Calculated properties

When Ge1 Mn2 O8 Zn2 (C2/m, #12) is calculated with DFT-r2SCAN, the volume per atom is 10 Å3/atom.

We ran r2SCAN+rVV10 on Mo3 Na1 S2 Se3 Tc3 Te3 (R3, #146) and found that its volume per atom is 22 Å3/atom.

When Na2S3 (Imm2) is calculated with r2SCAN+rVV10, the volume per atom is 23 Å3/atom.

When Be2 Ge2 Os1 Ru1 (P4mm, #99) is calculated with DFT-r2SCAN, the volume per atom is 12 Å3/atom.

We ran DFT-r2SCAN on C4 Ta3 Ti1 (Pm-3m, #221) and found that its volume per atom is 11 Å3/atom.

We ran DFT-r2SCAN on hexagonal GST-124 (R-3m, #166) and found that its volume per atom is 32 Å3/atom.

We ran r2SCAN+U on Mg1 O2 V1 (P4/mmm, #123) and found that its volume per atom is 10 Å3/atom.

We ran r2SCAN+rVV10 on Ag2 Hg1 Zn2 (R-3m, #166) and found that its volume per atom is 17 Å3/atom.

When Cd1 Ir1 O6 Sn1 (P312, #149) is calculated with DFT-r2SCAN, the volume per atom is 13 Å3/atom.

When Co2AlRh3S8 (R-3m) is calculated with r2SCAN+rVV10, the volume per atom is 17 Å3/atom.

When Mn1 O4 Ti1 (Cmmm, #65) is calculated with r2SCAN+U, the volume per atom is 10 Å3/atom.

When α-trifluoramine is calculated with rev-vdW-DF2, the volume per atom is 15 Å3/atom.

We ran DFT-HSE06 on Sn2P2Se6 (tin hexaselenohypodiphosphate) (R-3, #148) and found that its volume per atom is 31 Å3/atom. As measured, Sn2P2Se6 (P21/c) has a volume of 25.25 Å³/atom (diffraction).

We ran r2SCAN+U on Cu1 O2 Zn1 (C2, #5) and found that its volume per atom is 10 Å3/atom.

When N4 Sc1 Ti4 (I4/m, #87) is calculated with DFT-PBEsol, the volume per atom is 11 Å3/atom.

We ran DFT-r2SCAN on In1 K3 Pt1 (P-6m2, #187) and found that its volume per atom is 48 Å3/atom.

When Tl4TiSnO6 (P21/m) is calculated with r2SCAN+U, the volume per atom is 17 Å3/atom.

We ran DFT-r2SCAN on Li1 S1 Tl1 (P4/nmm, #129) and found that its volume per atom is 22 Å3/atom.

We ran DFT-r2SCAN on Al1 Ga2 P3 (P3m1, #156) and found that its volume per atom is 20 Å3/atom.

We ran DFT-r2SCAN on O12 Sc4 Ti3 (P-1, #2) and found that its volume per atom is 11 Å3/atom.

We ran DFT-r2SCAN on SrBiTiNbO6 (F-43m) and found that its volume per atom is 13 Å3/atom.

We ran DFT-HSE06 on ecandrewsite (zinc metatitanate) and found that its volume per atom is 10 Å3/atom.

When Be1 Rh2 Ru2 Si2 (Pnma, #62) is calculated with DFT-r2SCAN, the volume per atom is 12 Å3/atom.

When Cl4 Cs6 F30 O1 Re1 Ta5 (P1, #1) is calculated with r2SCAN+rVV10, the volume per atom is 19 Å3/atom.

We ran DFT-r2SCAN on SbAs3O6 (Pc) and found that its volume per atom is 18 Å3/atom.

When Mo2 Tc3 V3 (Pmmm, #47) is calculated with revTPSS, the volume per atom is 14 Å3/atom.

We ran DFT-r2SCAN on MgScTe2 (Pmma) and found that its volume per atom is 26 Å3/atom.

When LuYGeAs (R3m) is calculated with r2SCAN+rVV10, the volume per atom is 24 Å3/atom.

When NaCl-type lanthanum monoxide is calculated with r2SCAN+rVV10, the volume per atom is 17 Å3/atom.

When In1 Mo1 S2 (P-6m2, #187) is calculated with DFT (LDA), the volume per atom is 19 Å3/atom.

When F1 K1 O1 (I4mm, #107) is calculated with r2SCAN+rVV10, the volume per atom is 16 Å3/atom.

We ran DFT-HSE06 on Y2WO6 (yttrium oxytungstate) (P212121, #19) and found that its volume per atom is 13 Å3/atom. In the lab, Y2WO6 (P212121) shows a volume of 12.98 Å³/atom (diffraction).